- monoclinic Ge4S3Te (C2/m): PET-OMat-S (machine-learned potential) (remark: without LO-TO splitting) highest phonon wavenumber at q = 0 (without LO–TO splitting) 197 cm⁻¹
- In3BP4 (Imm2): PET-MAD-S 1.6 (machine-learned potential) (remark: without LO-TO splitting) highest phonon wavenumber at q = 0 (without LO–TO splitting) 955 cm⁻¹
- CrAuPd6 (P4/mmm): PBEsol (remark: not the ground state; without LO-TO splitting) highest phonon wavenumber at q = 0 (without LO–TO splitting) 221 cm⁻¹
- rhombohedral Fe2AsCl (R3m): MACE-MPA-0 (machine-learned potential) (remark: without LO-TO splitting) highest phonon wavenumber at q = 0 (without LO–TO splitting) 254 cm⁻¹
- VCd3 (Pm-3m): MACE-MPA-0 (machine-learned potential) (remark: without LO-TO splitting) highest phonon wavenumber at q = 0 (without LO–TO splitting) 142 cm⁻¹
- Pd2AgS4 (P2/m): MACE-MPA-0 (machine-learned potential) (remark: without LO-TO splitting) highest phonon wavenumber at q = 0 (without LO–TO splitting) 327 cm⁻¹
- trigonal BiIn4 (P-3m1): MACE-MPA-0 (machine-learned potential) (remark: without LO-TO splitting) highest phonon wavenumber at q = 0 (without LO–TO splitting) 89 cm⁻¹
- cubic MoMn4Ti (F-43m): PET-OMat-S (machine-learned potential) (remark: without LO-TO splitting) highest phonon wavenumber at q = 0 (without LO–TO splitting) 339 cm⁻¹
- orthorhombic Zn6CuIr (Pmm2): MACE-MPA-0 (machine-learned potential) (remark: without LO-TO splitting) highest phonon wavenumber at q = 0 (without LO–TO splitting) 197 cm⁻¹
- Ga2Si2O7 (C2/m), on the lattice of In2Si2O7: PBEsol (remark: without LO-TO splitting) highest phonon wavenumber at q = 0 (without LO–TO splitting) 1093 cm⁻¹
- orthorhombic Cu4Ni3Ru (Cmm2): PBEsol (remark: without LO-TO splitting) highest phonon wavenumber at q = 0 (without LO–TO splitting) 297 cm⁻¹
- rhombohedral ZnIr2Sc4 (R-3m): PET-OMat-S (machine-learned potential) (remark: without LO-TO splitting) highest phonon wavenumber at q = 0 (without LO–TO splitting) 259 cm⁻¹
- WMo2Ru3 (P-6m2): SevenNet-0 (machine-learned potential) (remark: without LO-TO splitting) highest phonon wavenumber at q = 0 (without LO–TO splitting) 208 cm⁻¹
- triclinic C22H18Cl2N2Pd (P-1), at a pressure of 2 GPa: r2SCAN+D3(BJ) (remark: without LO-TO splitting) highest phonon wavenumber at q = 0 (without LO–TO splitting) 3224 cm⁻¹
- rhombohedral C4F6 (R-3m), (0001) biaxial strain, ε = +3%: PBEsol+D3(BJ) (remark: without LO-TO splitting) highest phonon wavenumber at q = 0 (without LO–TO splitting) 2340 cm⁻¹
- rhombohedral InKCl3 (R3): PET-MAD-S 1.6+D3(BJ) (machine-learned potential) (remark: without LO-TO splitting) highest phonon wavenumber at q = 0 (without LO–TO splitting) 261 cm⁻¹
- orthorhombic NbAg3S2Se2 (Cmm2): PBEsol (remark: without LO-TO splitting) highest phonon wavenumber at q = 0 (without LO–TO splitting) 386 cm⁻¹
- cubic MnAgF3 (Pm-3m): LDA (remark: without LO-TO splitting) highest phonon wavenumber at q = 0 (without LO–TO splitting) 520 cm⁻¹
- trigonal IrCdCsCl6 (P312): r²SCAN (remark: without LO-TO splitting) highest phonon wavenumber at q = 0 (without LO–TO splitting) 322 cm⁻¹
- HgMgTe2 (R3m): PET-OMat-S (machine-learned potential) (remark: without LO-TO splitting) highest phonon wavenumber at q = 0 (without LO–TO splitting) 235 cm⁻¹
- tetragonal ZrCaO3 (P4/mbm): MACE-MPA-0 (machine-learned potential) (remark: without LO-TO splitting) highest phonon wavenumber at q = 0 (without LO–TO splitting) 728 cm⁻¹
- tetragonal Pd3Ni4 (I4/mmm): r²SCAN (remark: without LO-TO splitting) highest phonon wavenumber at q = 0 (without LO–TO splitting) 257 cm⁻¹
- tetragonal BiTi2Zr2Sb (I4mm): SevenNet-0 (machine-learned potential) (remark: without LO-TO splitting) highest phonon wavenumber at q = 0 (without LO–TO splitting) 222 cm⁻¹
- tetragonal SrGeS2 (P4/mmm): LDA (remark: without LO-TO splitting) highest phonon wavenumber at q = 0 (without LO–TO splitting) 294 cm⁻¹
- cubic SnTiO3 (Pm-3m), started as Pmmm: PBEsol (remark: without LO-TO splitting) highest phonon wavenumber at q = 0 (without LO–TO splitting) 499 cm⁻¹; vs observed: SnTiO3 (R-3): highest zone-centre phonon 706 cm⁻¹ (powder, 300 K, Raman)
- tetragonal Ru2MoNb3 (P4/mmm): BEEF-vdW (remark: without LO-TO splitting) highest phonon wavenumber at q = 0 (without LO–TO splitting) 242 cm⁻¹
- tetragonal Ga2CS (I-42d): PBEsol (remark: without LO-TO splitting) highest phonon wavenumber at q = 0 (without LO–TO splitting) 692 cm⁻¹
- monoclinic FeSc2C2 (C2/m): PET-OMat-S (machine-learned potential) (remark: without LO-TO splitting) highest phonon wavenumber at q = 0 (without LO–TO splitting) 723 cm⁻¹
- orthorhombic Ce2N2Cl5 (Cmmm): SevenNet-0 (machine-learned potential) (remark: without LO-TO splitting) highest phonon wavenumber at q = 0 (without LO–TO splitting) 285 cm⁻¹
- trigonal RhBaSbO6 (P-31c): MACE-MPA-0 (machine-learned potential) (remark: without LO-TO splitting) highest phonon wavenumber at q = 0 (without LO–TO splitting) 596 cm⁻¹
- rock-salt TaC, (001) biaxial strain, ε = +0.8%: r²SCAN (remark: without LO-TO splitting) highest phonon wavenumber at q = 0 (without LO–TO splitting) 540 cm⁻¹
- Zr3Hf5Si8 (Pm): PET-MAD-S 1.6 (machine-learned potential) (remark: without LO-TO splitting) highest phonon wavenumber at q = 0 (without LO–TO splitting) 413 cm⁻¹